First-principles data

Calculations on SnMoS3Se in P3m1 (at 6 GPa) with B3LYP yield a calculated electronic band gap of 0.00 eV.

Calculations on Ca3AsSb in Pmm2 (+2% biaxial strain in the (001) plane) with LAK yield a strain energy per atom of 6.248 meV atom⁻¹ and an average in-plane stress (tensile positive) of 1.282 GPa.

When unstrained BiOBr (P4/nmm) is measured, a = 3.916, c = 8.077 Å (diffraction). When unstrained BiOBr (tetragonal, P4/nmm) is measured, the density is 8.08 g/cm³ (298 K). Calculations on tetragonal BiOBr in P4/nmm, #129 (+0.75% uniaxial strain along [100]) with r²SCAN+D3(BJ) yield a c-axis lattice parameter of 8.137 Å, a ρ of 8.050 g cm⁻³, a mean NN distance of 2.608 Å, a min. O–1NN distance of 2.322 Å, a distance from O to its farthest first-shell neighbor of 2.333 Å and a mean lateral strain ε_lat of -0.324 %.

Calculations on monoclinic indium gallium nitride (In3GaN4) in Pm, #6 (-1% biaxial strain in the (001) plane) with r²SCAN yield a strain energy per atom of 2.444 meV atom⁻¹ and an average in-plane stress (tensile positive) of -2.544 GPa.